Relaxed structures from a DFT study of S on O's site in ZrSiO4 (I41/amd)

They can include metastable forms and reference structures, such as a clean host or a free molecule. Learned potentials proposed many of the starting structures, and made any amorphous part.

A periodic cell (O63SSi16Zr16), relaxed in r2SCAN with forces of up to 0.41 eV/Å left:
96
Lattice="6.6226 -6.6226 5.988 6.6226 6.6226 5.988 -6.6226 -6.6226 5.988" pbc="T T T"
O 1.248 -1.872 2.697
O -1.214 -1.755 2.652
Si 0.009 -1.69 3.721
Zr 3.315 1.664 3.747
O 3.272 -0.438 4.143
O 3.361 -2.882 4.173
O 0.024 -0.414 4.735
O -0.027 -2.871 4.844
Si 3.312 -1.65 5.227
Zr 0.018 -4.954 5.255
O 4.559 -4.97 5.648
O -4.479 -4.856 5.594
O -2.065 -4.973 5.671
O 2.117 -4.967 5.67
O 2.103 1.631 5.691
O 4.543 1.633 5.656
O 2.091 -1.661 6.296
O 4.532 -1.617 6.297
Si -3.305 -4.955 6.72
Si 3.349 -4.967 6.731
Zr 0 -1.657 6.712
Zr 6.62 -1.627 6.711
Si 3.33 1.64 6.742
Zr 6.585 4.721 6.665
O 6.622 2.76 7.139
S 6.977 -6.261 7.245
O 0.015 -6.182 7.156
O 0.013 -3.745 7.166
O 6.549 -3.624 7.168
O 6.635 0.391 7.171
O -3.32 -6.181 7.794
O 3.364 -6.184 7.809
O -3.312 -3.746 7.805
O 3.333 -3.744 7.798
O 3.338 0.429 7.819
O 3.335 2.868 7.802
Zr -3.33 -8.299 8.215
Zr 3.324 -8.282 8.227
Si 0.005 -4.967 8.228
Zr 3.312 -1.656 8.228
Si 6.637 1.587 8.257
Si 6.628 -4.663 8.387
O -1.222 -8.273 8.642
O 1.225 -8.273 8.643
O -1.224 -1.673 8.62
O 1.222 -1.676 8.632
O 7.841 -1.655 8.677
O 5.395 -1.621 8.676
O -1.22 -4.987 9.29
O 1.227 -4.984 9.294
O 5.417 1.636 9.314
O 7.856 1.638 9.313
O 5.387 -4.797 9.392
O 7.85 -4.638 9.444
Si 0.001 -8.282 9.702
Zr 3.31 -4.96 9.739
Si -0.006 -1.675 9.69
Si 6.616 -1.623 9.744
Zr 3.329 1.662 9.729
Zr 9.946 1.653 9.73
O 3.323 -9.484 10.131
O 3.322 -7.051 10.145
O 3.313 -2.876 10.135
O 9.967 -2.875 10.151
O 3.278 -0.434 10.171
O 9.941 -0.436 10.153
O -0.021 -2.936 10.736
O 0.001 -9.491 10.775
O 0.002 -7.062 10.774
O -0.015 -0.473 10.758
O 6.636 -0.401 10.808
O 6.581 -2.818 10.851
Zr 0.022 -11.569 11.151
Si 3.314 -8.274 11.214
Zr 0.003 -5.021 11.194
Si 3.301 -1.671 11.221
Si 9.928 -1.658 11.217
Zr 6.625 -4.937 11.269
O 2.084 -4.974 11.652
O 4.525 -4.984 11.669
O 2.09 -8.277 12.283
O 4.531 -8.27 12.285
O 2.081 -1.775 12.281
O 8.715 -1.652 12.292
O 11.148 -1.688 12.287
O 4.518 -1.638 12.296
Si 3.305 -4.981 12.729
Zr 6.612 -1.64 12.715
O 6.627 -6.195 13.129
O 6.626 -3.748 13.151
O 3.289 -6.201 13.796
O 3.328 -3.768 13.805
Zr 3.31 -8.28 14.214
Si 6.629 -4.982 14.202
O 5.407 -4.988 15.265
O 7.853 -4.977 15.261

A periodic cell (O63SSi16Zr16, charge +2), relaxed in r2SCAN with forces of up to 0.23 eV/Å left:
96
Lattice="6.6226 -6.6226 5.988 6.6226 6.6226 5.988 -6.6226 -6.6226 5.988" pbc="T T T"
S 0.812 0.451 1.234
O -1.178 -1.564 2.6
O 1.238 -1.816 2.683
Si 0.007 -1.651 3.727
Zr 3.354 1.663 3.811
O 3.351 -2.905 4.174
O 3.258 -0.453 4.173
O -0.092 -2.864 4.805
O 0.058 -0.404 4.773
Zr -0.015 -4.94 5.246
Si 3.295 -1.674 5.239
O -2.28 -4.969 5.589
O 2.056 -4.951 5.663
O 4.492 -5.019 5.659
O 2.117 1.637 5.687
O 4.565 1.635 5.66
O -4.83 -5.304 6.15
O 2.075 -1.707 6.31
O 4.522 -1.644 6.302
Si 3.267 -4.975 6.738
Zr -0.016 -1.639 6.721
Zr 6.604 -1.592 6.716
Si 3.346 1.642 6.722
Zr 6.593 4.746 6.658
Si -3.256 -5.022 6.845
O -0.058 -6.157 7.139
O -0.047 -3.738 7.142
O 6.489 -3.651 7.119
O 6.62 2.799 7.129
O 6.65 0.42 7.156
O 3.299 -6.193 7.804
O -3.316 -3.758 7.816
O 3.321 -3.76 7.803
O 3.336 0.427 7.797
O 3.361 2.868 7.787
O -3.169 -6.22 7.9
Zr -3.299 -8.346 8.242
Zr 3.301 -8.27 8.22
Si -0.007 -4.949 8.223
Zr 3.294 -1.681 8.223
Si 6.641 1.615 8.235
Si 6.676 -4.582 8.395
O -1.217 -8.293 8.645
O 1.223 -8.243 8.634
O 1.209 -1.654 8.649
O -1.234 -1.629 8.632
O 7.818 -1.677 8.67
O 5.382 -1.611 8.662
O 1.23 -4.974 9.274
O 5.427 -4.956 9.301
O -1.204 -4.947 9.316
O 5.413 1.645 9.289
O 7.835 1.666 9.314
O 7.877 -4.572 9.457
Zr 3.367 1.631 9.607
Si 0.007 -8.265 9.699
Zr 3.312 -4.98 9.727
Si -0.02 -1.637 9.705
Si 6.594 -1.612 9.742
Zr 9.889 1.639 9.697
O 3.318 -7.088 10.138
O 3.335 -2.881 10.13
O 9.91 -0.427 10.146
O 3.259 -9.547 10.154
O 9.988 -2.865 10.155
O 3.249 -0.422 10.165
O 0.012 -9.491 10.765
O -0.006 -7.057 10.78
O -0.021 -2.895 10.752
O 6.534 -2.822 10.835
O -0.044 -0.431 10.8
O 6.613 -0.385 10.801
Zr -0.178 -11.514 11.107
Si 3.296 -8.307 11.217
Zr 0.028 -4.999 11.182
Si 3.307 -1.671 11.213
Si 9.927 -1.647 11.217
Zr 6.639 -4.936 11.289
O 2.102 -4.977 11.625
O 4.545 -4.991 11.648
O 2.071 -8.313 12.288
O 4.515 -8.28 12.289
O 2.082 -1.744 12.277
O 8.709 -1.657 12.289
O 4.513 -1.637 12.3
O 11.151 -1.641 12.29
Si 3.318 -4.99 12.706
Zr 6.605 -1.632 12.71
O 6.665 -6.179 13.16
O 6.669 -3.736 13.164
O 3.276 -6.203 13.784
O 3.319 -3.78 13.788
Zr 3.299 -8.273 14.216
Si 6.661 -4.96 14.223
O 5.393 -4.96 15.252
O 7.849 -4.956 15.355

A periodic cell (O63SSi16Zr16, charge +4), relaxed in r2SCAN with forces of up to 0.22 eV/Å left:
96
Lattice="6.6226 -6.6226 5.988 6.6226 6.6226 5.988 -6.6226 -6.6226 5.988" pbc="T T T"
S 1.135 0.076 1.657
O -1.147 -1.556 2.545
O 1.238 -1.171 2.704
Si -0.126 -1.529 3.782
Zr 3.374 1.735 3.906
O 3.286 -2.872 4.137
O 3.361 -0.427 4.094
O 0.055 -2.819 4.698
O -0.078 -0.347 4.844
Zr 0.009 -4.943 5.233
Si 3.311 -1.626 5.212
O -4.69 -4.954 5.701
O -2.169 -5.036 5.689
O 2.095 -4.954 5.654
O 4.548 -5.047 5.669
O 2.128 1.635 5.736
O 4.57 1.672 5.7
O 4.534 -1.665 6.28
O 2.087 -1.609 6.278
Zr 6.519 4.703 6.535
Si 3.311 -4.981 6.735
Si -3.41 -4.852 6.659
Zr 0.003 -1.626 6.737
Zr 6.606 -1.649 6.74
Si 3.351 1.645 6.788
O -0.002 -6.161 7.123
O 6.594 -3.878 7.103
O -0.033 -3.724 7.129
O 6.623 0.394 7.162
O 6.654 2.814 7.166
O -3.909 -6.261 7.67
O 3.306 -6.198 7.81
O 3.326 -3.758 7.797
O 3.361 0.425 7.849
O 3.36 2.877 7.832
O -3.301 -3.832 7.866
Zr -3.149 -8.473 8.235
Zr 3.285 -8.28 8.24
Si -0.017 -4.949 8.202
Zr 3.301 -1.682 8.224
Si 6.616 1.592 8.249
Si 6.722 -4.644 8.472
O 1.234 -8.261 8.643
O -1.187 -8.249 8.637
O 5.395 -1.669 8.639
O -1.236 -1.593 8.636
O 1.209 -1.643 8.64
O 7.819 -1.732 8.656
O -1.256 -5.047 9.258
O 1.198 -4.962 9.285
O 5.442 -4.994 9.311
O 5.403 1.644 9.322
O 7.838 1.642 9.304
O 7.914 -4.605 9.515
Si 0.033 -8.259 9.713
Zr 3.294 -4.982 9.709
Si -0.017 -1.623 9.69
Si 6.598 -1.626 9.731
Zr 3.316 1.613 9.7
Zr 9.888 1.602 9.737
O 3.331 -7.088 10.149
O 3.337 -2.903 10.139
O 9.882 -0.436 10.134
O 3.323 -9.536 10.159
O 9.991 -2.85 10.167
O 3.231 -0.457 10.199
O -0.071 -2.919 10.706
O -0.024 -9.483 10.771
O 0.02 -7.071 10.804
O 6.529 -2.818 10.838
O -0.007 -0.454 10.843
O 6.632 -0.394 10.781
Zr -0.084 -11.506 11.059
Si 3.308 -8.309 11.225
Zr 0.033 -5.048 11.183
Si 3.287 -1.708 11.233
Si 9.903 -1.63 11.219
Zr 6.613 -4.897 11.333
O 2.08 -4.997 11.631
O 4.519 -4.97 11.649
O 2.081 -8.341 12.296
O 4.53 -8.324 12.295
O 2.083 -1.884 12.332
O 8.705 -1.666 12.298
O 4.5 -1.613 12.332
O 11.132 -1.63 12.277
Si 3.298 -5.025 12.702
Zr 6.642 -1.602 12.687
O 6.618 -6.16 13.151
O 6.606 -3.705 13.16
O 3.278 -6.228 13.783
O 3.304 -3.819 13.811
Zr 3.304 -8.285 14.204
Si 6.616 -4.942 14.201
O 5.377 -4.94 15.257
O 7.826 -4.947 15.274

A periodic cell (O63SSi16Zr16, charge -2), relaxed in r2SCAN with forces of up to 0.29 eV/Å left:
96
Lattice="6.6226 -6.6226 5.988 6.6226 6.6226 5.988 -6.6226 -6.6226 5.988" pbc="T T T"
O -1.24 -1.817 2.701
O 1.24 -1.815 2.701
Si 0 -1.736 3.741
Zr 3.273 1.666 3.758
O 3.323 -2.875 4.161
O 3.273 -0.432 4.151
O 0 -2.944 4.835
O 0 -0.488 4.791
Zr 0 -5.11 5.21
Si 3.299 -1.651 5.219
O -4.501 -4.918 5.621
O 4.501 -4.914 5.622
O -2.083 -4.987 5.679
O 2.083 -4.987 5.679
O 2.098 1.621 5.724
O 4.532 1.666 5.662
O 2.092 -1.666 6.299
O 4.53 -1.611 6.263
Si -3.326 -4.96 6.733
Si 3.326 -4.96 6.733
Zr 0 -1.713 6.717
Zr 6.622 -1.572 6.667
Zr 6.623 4.859 6.691
Si 3.329 1.656 6.755
O 6.628 -3.607 6.999
O 0 -6.197 7.141
O 6.623 0.466 7.106
O 0.001 -3.767 7.159
O 6.623 2.83 7.157
S 6.621 -6.125 7.408
O -3.345 -6.178 7.806
O 3.345 -6.178 7.806
O -3.351 -3.737 7.799
O 3.35 -3.737 7.799
O 3.321 0.443 7.82
O 3.317 2.874 7.82
Zr -3.334 -8.276 8.222
Zr 3.334 -8.276 8.222
Si 0 -4.981 8.222
Zr 3.342 -1.634 8.222
Si 6.623 1.623 8.234
O -1.236 -8.247 8.641
O 1.236 -8.247 8.641
Si 6.623 -4.068 8.599
O -1.225 -1.679 8.639
O 1.225 -1.679 8.639
O 5.348 -1.452 8.616
O 7.897 -1.451 8.617
O -1.227 -4.982 9.283
O 1.227 -4.981 9.284
O 5.402 1.618 9.299
O 7.843 1.618 9.299
O 5.373 -4.791 9.473
O 7.873 -4.791 9.473
Si 6.622 -1.959 9.609
Si 0 -8.261 9.682
Zr 3.35 -4.957 9.745
Si 0 -1.664 9.7
Zr 3.308 1.656 9.74
Zr 9.936 1.656 9.74
O 3.35 -7.055 10.139
O 3.336 -2.86 10.149
O 9.908 -2.86 10.149
O 3.298 -9.499 10.15
O 3.267 -0.422 10.174
O 9.98 -0.421 10.175
O -0.001 -9.473 10.73
O -0.001 -2.912 10.745
O 6.623 -0.567 10.746
O -0.001 -7.033 10.753
O 0 -0.462 10.775
O 6.622 -2.888 11.034
Zr 0 -11.564 11.216
Si 3.323 -8.274 11.208
Zr -0.001 -4.963 11.195
Si 3.31 -1.651 11.225
Si 9.935 -1.651 11.225
Zr 6.622 -5.002 11.311
O 2.09 -4.957 11.65
O 4.524 -5 11.712
O 4.531 -8.289 12.287
O 2.092 -8.232 12.251
O 2.091 -1.72 12.288
O 11.154 -1.722 12.289
O 4.506 -1.63 12.314
O 8.738 -1.631 12.314
Si 3.292 -4.966 12.743
Zr 6.622 -1.667 12.7
O 6.623 -6.234 13.167
O 6.623 -3.777 13.227
O 3.3 -6.179 13.808
O 3.304 -3.748 13.808
Zr 3.28 -8.255 14.21
Si 6.623 -5.018 14.247
O 5.388 -5.017 15.289
O 7.857 -5.018 15.289

A periodic cell (O63SSi16Zr16, charge -1, atomic moments summing to 0.5 μB), relaxed in r2SCAN with forces of up to 0.21 eV/Å left:
96
Lattice="6.6226 -6.6226 5.988 6.6226 6.6226 5.988 -6.6226 -6.6226 5.988" pbc="T T T"
O -1.235 -1.811 2.693
O 1.235 -1.81 2.693
Si 0 -1.709 3.737
Zr 3.295 1.664 3.762
O 3.327 -2.873 4.165
O 3.283 -0.434 4.153
O 0 -2.905 4.845
O 0 -0.452 4.775
Zr 0 -5.02 5.237
Si 3.304 -1.65 5.227
O -4.509 -4.921 5.62
O 4.51 -4.919 5.621
O -2.087 -4.978 5.68
O 2.086 -4.978 5.68
O 2.099 1.625 5.72
O 4.539 1.655 5.667
O 2.091 -1.66 6.302
O 4.53 -1.617 6.283
Si -3.329 -4.963 6.732
Si 3.329 -4.963 6.732
Zr 0 -1.684 6.722
Zr 6.622 -1.587 6.673
Zr 6.623 4.81 6.693
Si 3.331 1.648 6.756
O 6.625 -3.601 7.022
O 0 -6.187 7.143
O 6.623 0.435 7.15
O 0 -3.755 7.163
O 6.623 2.809 7.151
S 6.622 -6.142 7.366
O -3.351 -6.183 7.804
O 3.35 -6.183 7.804
O -3.341 -3.742 7.801
O 3.34 -3.743 7.802
O 3.339 0.433 7.824
O 3.32 2.87 7.82
Zr -3.331 -8.28 8.225
Zr 3.33 -8.28 8.226
Si 0 -4.974 8.225
Zr 3.321 -1.65 8.229
Si 6.623 1.618 8.25
Si 6.623 -4.33 8.492
O -1.23 -8.248 8.634
O 1.23 -8.247 8.634
O -1.221 -1.67 8.64
O 1.221 -1.67 8.64
O 5.375 -1.584 8.647
O 7.871 -1.584 8.647
O -1.224 -4.982 9.288
O 1.224 -4.981 9.288
O 5.403 1.637 9.312
O 7.842 1.637 9.312
O 5.367 -4.773 9.466
O 7.879 -4.773 9.466
Si 0 -8.256 9.683
Zr 3.328 -4.958 9.75
Si 6.623 -1.771 9.695
Si 0 -1.659 9.707
Zr 3.311 1.658 9.739
Zr 9.934 1.658 9.739
O 3.34 -7.057 10.142
O 3.295 -9.496 10.153
O 3.305 -2.866 10.151
O 9.94 -2.866 10.151
O 3.284 -0.428 10.169
O 9.963 -0.428 10.169
O -0.001 -9.468 10.735
O -0.001 -7.036 10.76
O -0.001 -2.913 10.751
O 0 -0.46 10.782
O 6.623 -0.485 10.766
O 6.622 -2.856 10.933
Zr 0 -11.55 11.179
Si 3.318 -8.273 11.215
Zr -0.001 -4.979 11.197
Si 3.306 -1.655 11.226
Si 9.94 -1.656 11.226
Zr 6.622 -4.977 11.296
O 2.082 -4.967 11.655
O 4.522 -4.996 11.708
O 4.531 -8.282 12.291
O 2.092 -8.239 12.271
O 2.088 -1.714 12.293
O 11.157 -1.715 12.293
O 4.516 -1.641 12.302
O 8.729 -1.641 12.302
Si 3.291 -4.974 12.744
Zr 6.622 -1.651 12.708
O 6.622 -6.214 13.154
O 6.623 -3.759 13.183
O 3.283 -6.189 13.812
O 3.301 -3.752 13.808
Zr 3.301 -8.272 14.217
Si 6.623 -4.993 14.225
O 5.392 -4.994 15.273
O 7.853 -4.994 15.274

A periodic cell (O63SSi16Zr16, charge +1, atomic moments summing to 0.7 μB), relaxed in r2SCAN with forces of up to 0.55 eV/Å left:
96
Lattice="6.6226 -6.6226 5.988 6.6226 6.6226 5.988 -6.6226 -6.6226 5.988" pbc="T T T"
O -1.204 -1.705 2.637
O 1.24 -1.861 2.685
Si 0.01 -1.683 3.726
Zr 3.326 1.672 3.767
O 3.269 -0.439 4.145
O 3.363 -2.888 4.178
O 0.034 -0.405 4.734
O -0.039 -2.868 4.838
Si 3.308 -1.652 5.232
Zr 0.009 -4.952 5.259
O -4.541 -4.894 5.641
O -2.095 -4.987 5.677
O 2.12 -4.96 5.668
O 4.581 -5.003 5.685
O 2.102 1.642 5.694
O 4.541 1.628 5.662
O 2.087 -1.665 6.301
O 4.529 -1.617 6.301
Si 3.34 -4.968 6.74
Si -3.325 -4.947 6.729
Zr -0.004 -1.657 6.72
Zr 6.617 -1.612 6.708
Si 3.328 1.643 6.748
Zr 6.588 4.647 6.663
O 0.01 -6.179 7.149
O 6.554 -3.63 7.145
O 6.605 2.735 7.143
O -0.002 -3.744 7.166
O 6.636 0.385 7.177
S 6.96 -6.258 7.295
O -3.458 -6.179 7.795
O 3.354 -6.184 7.818
O -3.3 -3.745 7.812
O 3.329 -3.747 7.807
O 3.328 0.433 7.826
O 3.346 2.871 7.809
Zr -3.324 -8.315 8.231
Zr 3.309 -8.283 8.234
Si -0.004 -4.968 8.225
Zr 3.304 -1.656 8.231
Si 6.627 1.57 8.271
Si 6.635 -4.566 8.425
O -1.229 -8.254 8.638
O 1.218 -8.273 8.637
O -1.227 -1.659 8.63
O 1.215 -1.669 8.641
O 7.835 -1.669 8.679
O 5.391 -1.633 8.676
O -1.234 -5.011 9.282
O 1.214 -4.984 9.296
O 5.406 1.625 9.324
O 7.848 1.64 9.322
O 5.384 -4.809 9.373
O 7.866 -4.625 9.438
Si -0.005 -8.274 9.695
Zr 3.286 -4.96 9.745
Si -0.012 -1.666 9.701
Si 6.61 -1.62 9.747
Zr 9.931 1.649 9.731
Zr 3.325 1.655 9.729
O 3.316 -9.497 10.147
O 3.314 -7.057 10.144
O 3.299 -2.876 10.152
O 9.977 -2.871 10.162
O 3.269 -0.431 10.169
O 9.935 -0.433 10.158
O -0.03 -2.941 10.736
O -0.012 -9.486 10.764
O 0.002 -7.064 10.776
O 6.57 -2.826 10.844
O -0.017 -0.471 10.787
O 6.632 -0.402 10.812
Zr 0.002 -11.54 11.108
Si 3.31 -8.276 11.22
Zr -0.001 -5.033 11.19
Si 3.289 -1.661 11.225
Si 9.934 -1.651 11.226
Zr 6.62 -4.945 11.289
O 2.075 -4.975 11.653
O 4.519 -4.99 11.665
O 2.086 -8.282 12.289
O 4.529 -8.26 12.29
O 2.054 -1.727 12.285
O 8.718 -1.656 12.3
O 11.16 -1.665 12.295
O 4.499 -1.627 12.308
Si 3.298 -4.983 12.727
Zr 6.61 -1.637 12.71
O 6.625 -6.192 13.132
O 6.613 -3.742 13.151
O 3.28 -6.195 13.803
O 3.312 -3.765 13.799
Zr 3.308 -8.276 14.219
Si 6.622 -4.976 14.199
O 5.399 -4.982 15.265
O 7.846 -4.967 15.261

A periodic cell (O63SSi16Zr16, charge +3, atomic moments summing to 0.8 μB), relaxed in r2SCAN with forces of up to 0.41 eV/Å left:
96
Lattice="6.6226 -6.6226 5.988 6.6226 6.6226 5.988 -6.6226 -6.6226 5.988" pbc="T T T"
S 1.008 0.335 1.304
O -1.206 -1.586 2.6
O 1.202 -1.561 2.651
Si -0.043 -1.598 3.74
Zr 3.372 1.677 3.835
O 3.303 -2.893 4.157
O 3.286 -0.447 4.172
O -0.036 -2.85 4.764
O 0.007 -0.383 4.805
Zr -0.002 -4.939 5.234
Si 3.29 -1.668 5.241
O -2.26 -4.962 5.589
O 2.063 -4.952 5.658
O 4.501 -5.031 5.656
O 2.124 1.635 5.696
O 4.577 1.651 5.669
O -4.823 -5.342 6.142
O 2.073 -1.684 6.314
O 4.524 -1.679 6.297
Zr 6.537 4.733 6.634
Si 3.272 -4.979 6.737
Zr -0.018 -1.629 6.73
Zr 6.601 -1.62 6.729
Si 3.354 1.641 6.73
Si -3.245 -4.991 6.828
O -0.059 -6.151 7.127
O 6.521 -3.783 7.092
O -0.044 -3.729 7.133
O 6.654 2.806 7.143
O 6.644 0.407 7.151
O 3.3 -6.196 7.803
O -3.314 -3.755 7.819
O 3.321 -3.765 7.804
O 3.352 0.422 7.799
O 3.362 2.868 7.794
O -3.237 -6.218 7.882
Zr -3.248 -8.372 8.248
Zr 3.278 -8.27 8.227
Si -0.004 -4.943 8.213
Zr 3.29 -1.688 8.224
Si 6.644 1.602 8.23
Si 6.707 -4.641 8.419
O -1.215 -8.277 8.649
O 1.215 -8.238 8.634
O 5.387 -1.652 8.646
O -1.238 -1.606 8.639
O 7.811 -1.705 8.659
O 1.205 -1.633 8.663
O -1.211 -4.962 9.299
O 1.227 -4.97 9.271
O 5.439 -4.993 9.296
O 5.418 1.645 9.286
O 7.837 1.656 9.31
O 7.896 -4.6 9.476
Zr 3.379 1.629 9.604
Si 0.01 -8.252 9.706
Zr 3.31 -4.986 9.724
Si -0.027 -1.62 9.714
Si 6.592 -1.626 9.738
Zr 9.878 1.629 9.7
O 3.314 -7.092 10.141
O 3.327 -2.885 10.135
O 9.892 -0.427 10.141
O 3.246 -9.555 10.161
O 9.982 -2.862 10.154
O 3.264 -0.424 10.168
O -0.036 -2.889 10.749
O 0.005 -9.487 10.764
O -0.006 -7.06 10.796
O 6.534 -2.828 10.836
O -0.061 -0.415 10.83
O 6.607 -0.389 10.786
Zr -0.187 -11.495 11.067
Si 3.29 -8.312 11.219
Zr 0.037 -5.007 11.175
Si 3.308 -1.673 11.213
Si 9.907 -1.643 11.213
Zr 6.636 -4.92 11.311
O 2.099 -4.985 11.619
O 4.542 -4.974 11.65
O 2.066 -8.324 12.293
O 4.515 -8.294 12.286
O 2.076 -1.736 12.285
O 8.697 -1.657 12.289
O 4.51 -1.644 12.309
O 11.131 -1.635 12.286
Si 3.312 -4.989 12.701
Zr 6.61 -1.62 12.7
O 6.663 -6.167 13.168
O 6.674 -3.719 13.17
O 3.281 -6.197 13.783
O 3.284 -3.775 13.785
Zr 3.297 -8.266 14.212
Si 6.662 -4.946 14.221
O 5.385 -4.927 15.242
O 7.846 -4.958 15.358

A periodic cell (O63SSi16Zr16, charge +4), relaxed in r2SCAN with forces of up to 0.37 eV/Å left:
96
Lattice="6.6226 -6.6226 5.988 6.6226 6.6226 5.988 -6.6226 -6.6226 5.988" pbc="T T T"
O 1.15 -1.581 2.574
Si 0.044 -1.518 3.75
Zr 3.306 1.625 3.735
O 3.344 -2.962 4.202
O 3.279 -0.495 4.166
O -0.085 -2.812 4.698
O 0.021 -0.352 4.847
Zr -0.022 -4.93 5.231
Si 3.308 -1.712 5.248
O 2.232 -5.025 5.647
O 4.515 1.615 5.639
O -4.518 -5.055 5.665
O -2.083 -4.961 5.662
O 2.075 1.642 5.67
O 4.845 -5.176 6.039
O 2.079 -1.713 6.31
O 4.529 -1.744 6.328
Zr 6.696 4.728 6.588
Si -3.291 -4.99 6.745
Si 3.368 -4.896 6.73
Zr -0.016 -1.618 6.744
Zr 6.63 -1.637 6.745
Si 3.303 1.592 6.718
O 0.023 -6.151 7.122
O 6.736 -3.844 7.111
O 0.038 -3.723 7.126
O 6.601 0.403 7.163
O 6.558 2.819 7.168
S 5.399 -6.419 7.447
O 3.78 -6.294 7.74
O -3.31 -6.205 7.818
O -3.328 -3.771 7.807
O 3.329 0.389 7.8
O 3.318 2.798 7.823
O 3.261 -3.828 7.883
Zr -3.298 -8.284 8.24
Si 0.007 -4.943 8.207
Zr 3.301 -1.661 8.235
Si 6.598 1.599 8.245
Zr 3.171 -8.479 8.254
Si 6.513 -4.662 8.447
O -1.24 -8.245 8.648
O 5.378 -7.814 8.624
O 1.222 -1.589 8.649
O 7.841 -1.649 8.65
O 1.188 -8.249 8.652
O 5.416 -1.735 8.665
O -1.223 -1.637 8.666
O -1.215 -4.957 9.281
O 1.242 -5.038 9.267
O 7.782 -5.03 9.312
O 5.389 1.635 9.312
O 7.818 1.653 9.313
O 5.321 -4.62 9.497
Zr 9.874 1.595 9.636
Si -0.039 -8.245 9.72
Si 0.008 -1.614 9.717
Si 6.636 -1.626 9.742
Zr 3.351 1.598 9.727
Zr 3.24 -4.905 9.905
O 3.33 -9.511 10.142
O 3.259 -7.06 10.116
O 9.874 -2.907 10.138
O 3.345 -0.441 10.145
O 3.241 -2.859 10.177
O 10 -0.453 10.204
O 0.05 -2.905 10.734
O -0.008 -9.481 10.775
O -0.028 -7.061 10.813
O 6.703 -2.825 10.843
O 6.61 -0.39 10.791
O 0.02 -0.431 10.866
Zr 0.158 -11.484 11.07
Si 3.302 -8.267 11.218
Zr -0.055 -5.023 11.185
Si 9.928 -1.713 11.233
Si 3.321 -1.638 11.231
Zr 6.607 -4.904 11.342
O 2.027 -4.952 11.688
O 4.478 -4.992 11.718
O 2.075 -8.308 12.28
O 4.521 -8.257 12.292
O 11.138 -1.878 12.321
O 4.528 -1.664 12.304
O 2.096 -1.635 12.295
O 8.726 -1.62 12.34
Zr 6.595 -1.609 12.703
Si 3.25 -4.981 12.759
O 6.58 -6.159 13.176
O 6.582 -3.706 13.181
O 3.237 -6.207 13.816
O 3.248 -3.757 13.815
Zr 3.314 -8.319 14.218
Si 6.581 -4.94 14.226
O 5.392 -4.955 15.347
O 7.853 -4.926 15.252

A periodic cell (O63SSi16Zr16, charge +3, atomic moments summing to 0.8 μB), relaxed in r2SCAN with forces of up to 0.14 eV/Å left:
96
Lattice="6.6226 -6.6226 5.988 6.6226 6.6226 5.988 -6.6226 -6.6226 5.988" pbc="T T T"
S 0.733 0.559 1.39
O -1.175 -1.622 2.644
O 1.25 -1.826 2.719
Zr 3.404 1.65 3.709
Si 0.014 -1.713 3.757
O 3.252 -0.43 4.133
O 3.358 -2.88 4.185
O -0.05 -2.911 4.838
O 0.039 -0.468 4.819
Zr 0.012 -4.963 5.238
Si 3.295 -1.64 5.233
O 2.027 1.655 5.543
O -2.063 -4.951 5.636
O 4.487 1.665 5.633
O 4.568 -5.005 5.705
O -4.523 -4.877 5.687
O 2.102 -4.945 5.669
O 2.071 -1.674 6.312
O 4.517 -1.569 6.295
Si -3.246 -4.933 6.72
Zr 6.627 -1.512 6.665
Si 3.234 1.665 6.679
Si 3.319 -4.967 6.751
Zr 0.007 -1.686 6.789
Zr 6.625 4.783 6.754
O 6.593 0.482 7.117
O 0.005 -6.149 7.173
O -0.008 -3.726 7.174
O 6.423 -3.535 7.215
O 6.605 2.835 7.174
O -3.238 -6.186 7.771
O 3.256 -6.194 7.81
O -3.288 -3.748 7.827
O 3.347 -3.74 7.816
O 3.218 0.458 7.772
O 3.27 2.876 7.766
Zr -3.3 -8.325 8.237
Zr 3.328 -8.278 8.225
Si 0.007 -4.93 8.239
Zr 3.293 -1.631 8.223
Si 6.611 1.623 8.254
O 5.395 -1.523 8.637
O 7.87 -1.442 8.563
O -1.209 -8.235 8.664
O 1.229 -8.242 8.665
O 7.715 -5.199 8.724
Si 6.389 -4.088 8.696
O -1.206 -1.582 8.713
O 1.218 -1.603 8.702
O 5.327 -5.067 9.338
O -1.212 -4.948 9.313
O 1.202 -4.923 9.319
O 5.394 1.603 9.307
O 7.823 1.606 9.324
Si 6.67 -1.546 9.617
Si 0.01 -8.215 9.726
Zr 3.24 -4.977 9.742
Zr 3.309 1.655 9.687
Si 0.011 -1.567 9.793
Zr 9.921 1.648 9.753
O 3.361 -9.498 10.126
O 6.759 -3.184 10.062
O 3.359 -2.876 10.133
O 9.892 -2.881 10.13
O 3.335 -7.058 10.157
O 3.302 -0.42 10.178
O 9.938 -0.434 10.177
O -0.001 -9.417 10.803
O 0.009 -6.987 10.769
O -0.011 -2.847 10.812
O 6.65 -0.592 10.887
O 0.034 -0.379 10.937
Zr -0.044 -11.435 11.171
Si 3.339 -8.288 11.219
Zr -0.018 -4.935 11.222
Si 3.346 -1.671 11.223
Si 9.921 -1.672 11.227
Zr 6.514 -5.136 11.36
O 2.062 -4.955 11.665
O 4.5 -4.958 11.692
O 2.104 -8.295 12.266
O 4.552 -8.268 12.312
O 2.129 -1.733 12.31
O 4.591 -1.723 12.276
O 8.681 -1.714 12.283
O 11.15 -1.674 12.303
Si 3.266 -4.964 12.751
Zr 6.637 -1.574 12.827
O 6.615 -3.728 13.07
O 6.598 -6.166 13.191
O 3.308 -6.18 13.813
O 3.289 -3.76 13.83
Zr 3.342 -8.247 14.217
Si 6.612 -4.898 14.222
O 5.395 -4.893 15.292
O 7.818 -4.886 15.299
